Sc5Al2N7 [C2/m], -1% biaxial strain in the (001) plane / DFT-PBEsol / energy relative to the unstrained cell: 3.597 meV/atom / mean in-plane stress, positive in tension: -5.137 GPa
orthorhombic In₂O₃ [Pnma] / SevenNet-0 (machine-learned potential) / volume: 12.9 Å³/atom; vs measured: In2O3 (R-3c): volume 12.61 Å³/atom (diffraction)
hexagonal Mg₁₄AlBi [P6̄m2] / SCAN (remark: doubtful: it includes the strain energy of another functional's geometry) / energy of formation: -0.02 eV/atom
rhombohedral InGaO₃ [R3c], biaxial ε_∥ = +1.5%, (0001) plane / MACE-MPA-0 (machine-learned potential) / volume: 11.6 Å³/atom; vs measured: unstrained InGaO3 (P63/mmc): volume 11.42 Å³/atom (diffraction)
tetragonal NaLi₂CuO₂ [I4mm], biaxial ε_∥ = +3%, (001) plane / SevenNet-l3i5 (machine-learned potential) / volume: 12.6 Å³/atom
zinc-blende ZnS [F4̄3m] / DFT-PBEsol / bulk modulus: 78 GPa; vs measured: bulk modulus 76.5 GPa (cubic, single crystal, 293 K, from single-crystal elastic constants)
trigonal Zn₃SeTe₂ [P3m1] / DFT-PBE / density: 5.331 g/cm³ / mean distance to the nearest neighbour: 2.578 Å / lattice constant a: 4.273 Å / lattice constant c: 10.44 Å / mean distance from the Zn site to its 4 nearest neighbours: 2.616 Å
Ruddlesden-Popper Ba2SnO4 [I4/mmm], +3% biaxial strain in the (110) plane / BLYP / energy relative to the unstrained cell: 17.26 meV/atom / mean in-plane stress, positive in tension: 4.856 GPa
MoS₂, two-dimensional crystal, biaxial in-plane strain ε = +1.2% / MACE-MPA-0 (machine-learned potential) / energy relative to the unstrained cell: 5.091 meV/atom / mean in-plane stress, positive in tension: 2.208 N/m
CuPt-ordered InGaP₂ [R3m], +1.5% strain applied along the [0001] axis / PW91 / hole mass (harmonic mean over directions): 0.121 m_e / energy relative to the unstrained cell: 2.020 meV/atom / uniaxial stress, positive in tension: 1.836 GPa
trigonal In₃GaSe₃S [P3m1], under 8 GPa pressure / PBE+D3(BJ) (remark: without LO-TO splitting) / top optical phonon: 312 cm-1
tetragonal GeSc₂Se₂Te₂ [I4̄m2] / PET-OMat-S (machine-learned potential) / energy of formation: -0.98 eV/atom